Computed values

Formula	Symmetry	System	Method	Theoretical band gap [eV]	lab value
YScAu4 intermetallic	C2/m	-	hybrid DFT (HSE06)	0.00	-
lanthanum silver cadmium antimonide LaAgCdSb2	P3m1	under 4 GPa pressure	hybrid DFT (HSE06)	0.44	-
B19 MoRh	-	-	HISS	0.00	MoRh (phase not stated): band gap 0 eV (a metal, no gap)
Sn3TeSe5	R3	under biaxial strain of -1.5% in the (0001) plane	DD-r2SCANH	0.97	-
calcium lanthanum selenide Ca2LaSe3	C2/m	-	hybrid DFT (HSE06)	0.00	-
V6RhNi intermetallic	Pm-3	-	vdW-DF-cx	0.00	-
barium magnesium arsenide Ba3Mg2As4	C2/m	-	DFT-PBEsol	0.00	-
SrLaIr intermetallic	P3m1	-	hybrid DFT (HSE06)	0.00	-
cobalt nickel gallium germanide CoNi3Ga4Ge4	I-42m	uniaxially strained by -3.6% along [110]	hybrid DFT (HSE06)	0.00	-
yttrium silicide YSi2	I4/mmm	-	hybrid DFT (HSE06)	0.00	YSi2 (phase not stated): band gap 0 eV (metallic, no gap)
cadmium zinc sulfide CdZn2S3	I-4m2	+3% (001) biaxial strain, out-of-plane dimension fixed	GW (G0W0@PBE)	2.42	-
beryllium zinc sulfide BeZn3S4	P-43m	-	hybrid DFT (HSE06)	4.04	-
Zr6Ti4AgPd intermetallic	I4/mmm	-	optB86b-vdW	0.00	-
hafnium zinc aluminum nitride Hf4ZnAlN2	P-6m2	-	hybrid DFT (HSE06)	0.00	-
scandium aluminum nitride Sc2AlN3	I4/mmm	under biaxial strain of +2% in the (001) plane	PBE0	2.04	-
PNO2F6	Cmmm	-	HISS	6.49	-
Ru7Pt intermetallic	P-6m2	-	BLYP	0.00	-
BaNiCu2 intermetallic	R-3m	-	hybrid DFT (HSE06)	0.00	-
3R-MoS2	R3m	-1% uniaxial strain along [1-100]	PBE0	2.30	-
thallium copper indium chloride TlCu2InCl6	R-3	-	DFT (LDA)	1.37	-
strontium calcium lead telluride Sr2CaPbTe4	P2/m	-	GW (G0W0@PBEsol)	2.74	-
erbium iridium silicide ErIrSi3	I4mm	-	HSE12s	0.00	-
SiC	Imm2	under 16 GPa pressure	hybrid DFT (HSE06)	0.97	SiC (4H, P63mc) at ambient pressure: band gap 3.26 eV (indirect)
BaSbAsO6	P312	-	hybrid DFT (HSE06)	4.98	-
Zn6S2TeSe3	P1	+1.5% uniaxial strain along [001]	optB86b-vdW	1.23	-
CsNaAuBi intermetallic	Ama2	-	DFT (LDA)	0.41	-
magnesium bismuth oxide MgBi2O6	P42/mnm	-	hybrid DFT (HSE06)	1.21	band gap 1.66 eV (trirutile, powder, UV-Vis diffuse reflectance)
barium tin lead oxide Ba2SnPbO6	C2/m	-	DFT (r2SCAN)	0.66	-
K2GaO2F	P-3m1	-	hybrid DFT (HSE06)	4.81	-
sodium hafnium nitride NaHf2N3	P-3m1	under biaxial strain of +0.5% in the (0001) plane	hybrid DFT (HSE06)	2.99	-
Fr4Na4Te3Se	I4mm	+3% axial strain along [110] at fixed cross-section	HISS	2.63	-
CdHg3ZnS5	R3m	at 1.5 GPa	DFT (LDA)	0.00	-